Computed values

1. trigonal CuGe₂SnO₅ (P3m1, no. 156), +1% equibiaxial strain in (0001): rev-vdW-DF2 unit cell dimension a 3.205 Å, c-axis lattice parameter 15.01 Å, D_calc 5.066 g/cm^3, ⟨dNN⟩ 2.032 Å, shortest O–X distance (X in the first shell) 1.851 Å, longest O–neighbour distance in the first coordination sphere 2.125 Å
2. rhombohedral InBN₂ (R3m, no. 160): DFT (LDA) (remark: doubtful) one-third of the trace of the high-frequency dielectric tensor 7.720, static refractive index n(0) averaged over directions 2.778
3. CuAu-ordered InAlAs₂ (P4̄m2, no. 115), +2.4% equibiaxial strain in (001): DFT-PBE V/N 27.2 Å³ per atom
4. hexagonal indium gallium selenide InGaSe₂ (P6̄m2, no. 187): PBE+D3(BJ) D_calc 5.290 g/cm^3, ⟨dNN⟩ 2.557 Å, unit cell dimension a 3.894 Å, c-axis lattice parameter 16.37 Å, mean bond length between the Se site and its 3 nearest neighbours 2.572 Å
5. monoclinic NiPt₃GeSi₃ (Pm, no. 6): PET-OMat-S (machine-learned potential) V/N 14.9 Å³ per atom
6. TaNbS5 (I4mm): DFT (r2SCAN) mean density of states in a window of roughly ±0.2 eV centred on EF 0.418 states/eV per atom
7. rhombohedral Cr₃Hf₂CN₄ (R3̄m, no. 166): SevenNet-l3i5 (machine-learned potential) V/N 10.2 Å³ per atom
8. orthorhombic scandium lead tantalum oxide ScPb₂TaO₆ (Amm2, no. 38), +3.6% equibiaxial strain in (010): DFT-PBEsol (remark: without LO-TO splitting) highest Γ-point phonon frequency 674 cm-1; vs experiment: unstrained ScPb2TaO6 (Fm-3m): highest zone-centre phonon 823 cm⁻¹ (single crystal, Raman scattering)
9. zinc-blende SiC: PBEsol+D3(BJ) longitudinal sound velocity vl (polycrystalline) 12.15 km s⁻¹, aggregate shear-wave velocity VS 7.643 km s⁻¹, Debye temperature derived from elastic moduli 1151 K; vs experiment: longitudinal speed of sound 11.2 km/s (cubic), Debye temperature 1200 K (3C); SiC (phase not stated): transverse speed of sound 7.43 km/s (ultrasonic)
10. rhombohedral lithium tantalum niobium oxide Li₂TaNbO₆ (R3, no. 146), +2.25% equibiaxial strain in (112̄0): DFT-PBEsol theoretical minimum direct energy gap 3.344 eV
11. orthorhombic Zr₂GeSiSe₈ (Pmmm, no. 47): revPBE mean density of states in a window of roughly ±0.4 eV centred on EF 0.388 states/eV per atom
12. Ge3Si (P-4m2), +1.5% shear strain between [100] and [001]: GFN1-xTB (tight binding) (remark: without LO-TO splitting) highest Γ-point phonon frequency 322 cm-1
13. Ni2SnBi (P-6m2): MACE-MPA-0 (machine-learned potential) E_form -0.12 eV per atom
14. tetragonal intermetallic NiCu₂ (I4/mmm, no. 139): DFT-PBEsol D_calc 9.383 g/cm^3, ⟨dNN⟩ 2.475 Å, unit cell dimension a 2.497 Å, c-axis lattice parameter 10.54 Å, mean bond length between the Ni site and its 12 nearest neighbours 2.482 Å
15. AlNbC2 (P63mc): DFT-PBEsol lowest zone-centre optic mode frequency (negative when imaginary) 101.5 cm-1
16. KLaSn2O6 (P4/mmm): r2SCAN+rVV10 theoretical bandgap 2.18 eV